1. VCo<sub>3</sub>Ga<sub>2</sub> (P4/mmm, No. 123), (110) slab, 7.6-Å-thick slab: r2SCAN (remark: doubtful: the cells may be in different spin or electronic states, so their differences needn't come from the stated change) E<sub>vac</sub> − E<sub>F</sub> 4.69 eV
2. MgPtCu<sub>4</sub> (F-43m, No. 216), neutral copper vacancy (V<sub>Cu</sub>), supercell size: 24 atoms: BEEF-vdW electronic DOS in a window of about ±0.4 eV centered on the Fermi energy 0.354 states/eV per atom
3. YPdBC (P4/nmm, No. 129), (100) slab, 11.1-Å-thick slab: BEEF-vdW (remark: doubtful: it includes the strain energy of another functional's geometry) surface energy 1.72 J/m²
4. FrZnBi (P-6m2, No. 187), (11-20) slab, 9.4-Å-thick slab: optPBE-vdW VBM depth below vacuum 3.52 eV
5. BaScCuSe3 (P21/m), Br substituting for Se (next to 1 Cu and 2 Sc), 1 in 12: HSE06 calculated largest energy gap near the Fermi level 0.968 eV, calculated HOMO-LUMO gap 0.000 eV
6. Au2In3 (P63/mmc): HSE06 (remark: doubtful: it includes the strain energy of another functional's geometry) ΔE<sub>f</sub> -0.25 eV per atom
7. Mo2Ru3Co3 (P-6m2), Mn substituting for Mo (site 2 of 2), 1 in 6: PBEsol electronic DOS in a window of about ±0.4 eV centered on the Fermi energy 0.958 states/eV per atom
8. Ti<sub>2</sub>ZnSn (P4/mmm, No. 123): PBEsol electronic DOS in a window of about ±0.4 eV centered on the Fermi energy 0.795 states/eV per atom
9. Mg<sub>2</sub>SnSiN<sub>4</sub> (P2<sub>1</sub>, No. 4), carbon on the nitrogen site (C<sub>N</sub>) (site 4 of 4), 1/16 substitution: PBEsol energy of substitution 3.81 eV
10. YPdGa<sub>2</sub>Al<sub>4</sub> (P4/mmm, No. 123): LDA electronic DOS in a window of about ±0.4 eV centered on the Fermi energy 0.222 states/eV per atom
11. Mg<sub>4</sub>Co (C2/c, No. 15), (001) slab, 15.6-Å-thick slab: LDA magnetization M 0.12 Bohr magnetons per atom
12. Sr<sub>2</sub>Rh<sub>4</sub>AgSn<sub>3</sub> (P-4m2, No. 115), neutral argon interstitial (Ar<sub>i</sub>), relative to the pure elements, supercell of 30 atoms: r²SCAN+SOC (remark: doubtful: it includes the strain energy of another functional's geometry) E<sub>form</sub> 4.76 eV
13. HfNi7As2 (I4/mmm), neutral Hf vacancy, 50-atom cell, from the pure elements: PBEsol E<sub>form</sub> 4.13 eV
14. Nb2WCN2 (P-6m2), P substituting for N (P_N), 1 out of 8: optB88-vdW (remark: doubtful: it includes the strain energy of another functional's geometry) energy of substitution 2.75 eV
15. Sr<sub>2</sub>MgAu<sub>4</sub>Ge<sub>3</sub> (C222, No. 21), indium on the germanium site (In<sub>Ge</sub>) (4-fold site), 1/9 substitution: HSE12s electronic DOS in a window of about ±0.4 eV centered on the Fermi energy 0.380 states/eV per atom
16. lead sesquioxide (Pb<sub>2</sub>O<sub>3</sub>) (R-3, No. 148), (11-20) slab, 5.8-Å-thick slab: PBEsol calculated E<sub>g</sub> (direct) 1.371 eV
17. h-barium titanate: rev-vdW-DF2 calculated largest energy gap near the Fermi level 1.818 eV, calculated HOMO-LUMO gap 1.818 eV [expt.: BaTiO3 (perovskite, P4mm): band gap = 3.3 eV (approximate)]
18. Cs3SO4F (P-43m), neutral O interstitial, 36-atom cell: WC (remark: doubtful: differences from other cells or methods may come from unequal k-meshes, smearings or other settings) maximum local spin moment 1.509 Bohr magnetons
19. Mo<sub>2</sub>WPt<sub>6</sub>Ni<sub>3</sub> (Cmmm, No. 65): PBEsol average volume per atom 13.9 Å3/atom
20. Zr<sub>6</sub>CrN<sub>7</sub> (R-3m, No. 166), neutral chromium on the zirconium site (Cr<sub>Zr</sub>) (site 3 of 3), relative to the pure elements, supercell of 42 atoms: PBEsol (remark: doubtful: it relaxed to a cell whose proportions differ from the given one's by over 8%) E<sub>form</sub> 3.57 eV
21. Cs3F2Cl (P-3m1), (11-20) surface, 11.0 Å film: optB88-vdW VBM depth below vacuum 5.16 eV
22. K2Sn4SeS7 (P1): HSE06 average volume per atom 30.9 Å3/atom
23. PdAuSnBi (P3m1, No. 156): r2SCAN electronic DOS in a window of about ±0.4 eV centered on the Fermi energy 0.432 states/eV per atom
24. InMnI<sub>3</sub>, (110)-oriented slab, slab thickness of about 8 Å, surface indexed in the ordered cell: HSE06 (remark: not the ground state) VBM depth below vacuum 6.33 eV
25. Ti<sub>2</sub>V<sub>2</sub>C<sub>3</sub>N (R-3m, No. 166), tin on the vanadium site (Sn<sub>V</sub>), 1/8 substitution: PBEsol electronic DOS in a window of about ±0.4 eV centered on the Fermi energy 0.430 states/eV per atom
26. CaMg3 (P63/mmc), Hf substituting for Ca, 1 in 12: PBEsol energy of substitution 1.13 eV
27. FeNi<sub>3</sub>B<sub>2</sub> (C2, No. 5), neutral iron on the nickel site (Fe<sub>Ni</sub>) (next to 4 B, 1 Fe and 10 Ni), supercell size: 36 atoms: HSE06 electronic DOS in a window of about ±0.4 eV centered on the Fermi energy 0.274 states/eV per atom, DOS spin polarization near E<sub>F</sub> -26.66 %, total spin magnetic moment of the cell 22.08 Bohr magnetons, maximum local spin moment 2.946 Bohr magnetons
28. Pb<sub>2</sub>CdI<sub>6</sub> (P-31m, No. 162): r²SCAN+D3(BJ) (remark: doubtful) average electron effective mass 0.62 m₀
29. pyrite-type platinum pernitride, manganese on the platinum site (Mn<sub>Pt</sub>), 25% Mn substitution: MGGAC total spin magnetic moment of the cell 3.001 Bohr magnetons, maximum local spin moment 3.300 Bohr magnetons
30. Ir3Ga2Al (P4/mmm), In substituting for Ga, 1 in 8: AM05 (remark: doubtful: it includes the strain energy of another functional's geometry) energy of substitution 1.14 eV
31. cobalt chromate (CoCrO<sub>4</sub>) (Cmcm, No. 63): MACE-MPA-0 (machine-learned potential) average volume per atom 12.7 Å3/atom [expt.: volume = 11.92 Å³/atom (diffraction)]
32. HfNbTi<sub>2</sub>C<sub>4</sub> (Cm, No. 8), (010) slab, 4.7-Å-thick slab: r2SCAN surface energy 3.80 J/m²